Calculated properties

* Fr₂MoF₆ (I4/mmm): r2SCAN+U magnetisation μ_0M 0.12 T
* BaMnPuO₆ (P-31c): r²SCAN magnetisation μ_0M 0.42 T
* Fe₂CoSi (Pmmm): r²SCAN magnetisation μ_0M 1.52 T, spin polarization at the Fermi level -17 % [experiment: Fe2CoSi (F-43m): saturation moment per atom = 1.3 μB (polycrystal, 1.8 K, SQUID magnetometry)]
* Cs₃TiCl₆ (C2/c): r2SCAN+U+rVV10 magnetisation μ_0M 0.036 T
* VCr₂Ge (Ama2): r²SCAN magnetisation μ_0M 0.073 T, spin polarization at the Fermi level -11 %
* Rb3BiNp2Se6 (C2/m): r2SCAN+rVV10 magnetisation μ_0M 0.24 T
* GdNiAl (P-62m): r²SCAN magnetisation μ_0M 1.56 T, spin polarization at the Fermi level 5 %
* Ni₅GeO₄(BO₃)₂ (Pmc2₁): r2SCAN+U magnetisation μ_0M 0.14 T
* La₆NiCl₁₁ (C2/m): r2SCAN+rVV10 magnetisation μ_0M 0.024 T
* RbCu(CO₃)₂ (R-3): r²SCAN magnetisation μ_0M 0.18 T
* Sr₁₀CoFe₄Mo₅O₃₀ (P1): r2SCAN+U magnetisation μ_0M 0.24 T
* Rb₃CrCl₆ (R-3c): r2SCAN+U+rVV10 magnetisation μ_0M 0.11 T